r2SCAN run on (112̄0) NiRu₂Mo₃ surface [P6̄m2], 5.4 Å slab finished: density of electronic states g(E) within roughly 0.2 eV on either side of the Fermi level = 1.079 states/eV per atom
LDA run on TiCo3Al2 [P4/mmm], (110) surface, 8.2 Å film finished: electron work function = 4.63 eV
PET-OMat-S (machine-learned potential) run on SrAl2Te4 [P4/nbm] finished: atomic volume = 34.2 Å^3/atom
rev-vdW-DF2 run on ReMoS₄ [C2/m], atomically thin sheet, 1 monolayer finished: energy of cleavage = 0.36 J m-2
HSE06 run on A15 AuV₃ [Pm3̄n], Zn-for-Au substitution (Zn_{Au}), substitution level 1/8 finished: density of electronic states g(E) within roughly 0.4 eV on either side of the Fermi level = 0.766 states/eV per atom
PBEsol run on Au₄Pd₃ [Immm], neutral Pd vacancy (V_{Pd}) (next to 9 Au and 3 Pd), 35-atom supercell finished: density of electronic states g(E) within roughly 0.4 eV on either side of the Fermi level = 0.692 states/eV per atom
HSE06 run on Pb₃MgS₃Se [R3m], As-for-Se substitution (As_{Se}), substitution level 1/4 finished: calculated widest DOS gap near the Fermi level EF = 0.403 eV, calculated energy gap between occupied and unoccupied states = 0.000 eV
HSE03 run on (1 1 0) HgPb₂O₂Cl₂ surface [C2/m], 11.0 Å slab finished: calculated bandgap = 3.28 eV
HSEsol run on In₂PdHf₆ [P6̄2m], neutral H at an interstitial site (Hᵢ), 27-atom supercell finished: density of electronic states g(E) within roughly 0.4 eV on either side of the Fermi level = 0.612 states/eV per atom
PBEsol run on (101̄0) Al₃AgY₃Ge₂ surface [P6̄2m], 18.1 Å slab finished: γ_surf = 1.24 J m-2
r²SCAN+rVV10 run on Co₃IrNb₂ [P6₃/mmc], neutral Co vacancy (V_{Co}), 36-atom supercell (remark: doubtful: the cells may be in different spin or electronic states, so their differences needn't come from the stated change) finished: density of electronic states g(E) within roughly 0.4 eV on either side of the Fermi level = 1.121 states/eV per atom, total magnetization of the cell = 27.36 Bohr magnetons
r2SCAN run on InAgPdRh [F4̄3m], Ni-for-Pd substitution (Ni_{Pd}), substitution level 1/8 finished: substitution energy E_sub = 0.98 eV
TASK run on SrZnSi [P63/mmc] finished: density of electronic states g(E) within roughly 0.2 eV on either side of the Fermi level = 0.108 states/eV per atom
r²SCAN+SOC run on (0 1 0) ScY₂N₃ surface [Immm], 4.8 Å slab finished: γ_surf = 1.08 J m-2
LAK run on B₅P₂AsSb₂ [R3m], Sn-for-Sb substitution (Sn_{Sb}) (site 2 of 2), substitution level 1/6 (remark: doubtful) finished: calculated widest DOS gap near the Fermi level EF = 0.490 eV
PBEsol run on KP [P212121], (100) surface, 6.0 Å film finished: calculated lowest direct bandgap = 1.033 eV
SevenNet-0 (machine-learned potential) run on (0 1 0) Bi₂Co₂TaSc surface [Pmn2₁], 8.6 Å slab finished: γ_surf = 1.11 J m-2
TM run on MnAlGe [I4mm] finished: atomic volume = 12.7 Å^3/atom; vs experiment: MnAlGe (P4/nmm): volume 15.15 Å³/atom (diffraction)
r2SCAN run on Co4Pt [I4/m], (110) surface, 8.0 Å film finished: electron work function = 4.19 eV
MACE-MPA-0 (machine-learned potential) run on ordered Zn₀.₈Cd₀.₂S₀.₆Se₀.₄ [Immm] (remark: doubtful: the cell and its end members may not have kept one structure) finished: formation energy referenced to the Immm phases of Cd₅S₃Se₂ and Zn₅S₃Se₂ = 13.20 meV/atom
HISS run on (1 1 0) CoPd₂K₂S₄ surface [Fmmm], 10.5 Å slab (remark: doubtful: this k-mesh is coarse for a metal) finished: EA = 3.40 eV
mTASK run on CdPb₅Se₃Te₃ [Pmm2], neutral Pb vacancy (V_{Pb}) (site 5 of 5), 24-atom supercell finished: calculated widest DOS gap near the Fermi level EF = 1.505 eV, calculated energy gap between occupied and unoccupied states = 0.000 eV
HISS run on (1 0 0) ZnHg₂S₃ surface [Cmc2₁], 6.0 Å slab (remark: doubtful: it includes the strain energy of another functional's geometry) finished: γ_surf = 0.28 J m-2
TPSSh run on ZrS2 [R-3m] (remark: doubtful: the step to a band edge, which was taken from another method's bands, may not hold here) finished: calculated bandgap = 1.55 eV; vs experiment: ZrS2 (P-3m1): band gap 1.78 eV (single crystal, optical absorption)
BEEF-vdW run on NiAgS4 [P2/c], neutral Ag vacancy, 24-atom cell, from the pure elements (remark: doubtful: it includes the strain energy of another functional's geometry) finished: energy of formation = 0.51 eV
r2SCAN run on AlNi₄Fe₃ [C2/m], Ga-for-Al substitution (Ga_{Al}), substitution level 1/4 finished: a-axis length = 5.136 Å, lattice parameter b = 5.138 Å, cell length c = 7.371 Å, average nearest-neighbor distance at the 12-coordinate dopant site = 2.519 Å, ΔV/V (per-atom volumes) = 0.063 %
HSE06 run on Sc₆Si₂C [Fm3̄m], Zr-for-Sc substitution (Zr_{Sc}), substitution level 1/24 finished: substitution energy E_sub = 0.04 eV
HSE06 run on V2MoFe [P4/mmm], neutral Mo vacancy, 32-atom cell, from the pure elements (remark: doubtful: it includes the strain energy of another functional's geometry) finished: energy of formation = 3.11 eV
r2SCAN run on (0 0 1) BiSc₃Te₂ surface [Immm], 12.4 Å slab finished: density of electronic states g(E) within roughly 0.2 eV on either side of the Fermi level = 0.807 states/eV per atom
HSE06 run on α-ThSi2-type calcium disilicide, La-for-Ca substitution (La_{Ca}), substitution level 1/10 finished: density of electronic states g(E) within roughly 0.4 eV on either side of the Fermi level = 0.228 states/eV per atom
HISS run on ordered WS₁.₅Te₀.₅, vanadium-for-W substitution (next to 5 S and 1 Te) in a sheet, substitution level 1/12 (remark: doubtful) finished: EA = 5.57 eV
HSE06+D3(BJ) run on Be₂₆AsTe₂₅ [R3] finished: calculated widest DOS gap near the Fermi level EF = 2.374 eV, calculated energy gap between occupied and unoccupied states = 0.000 eV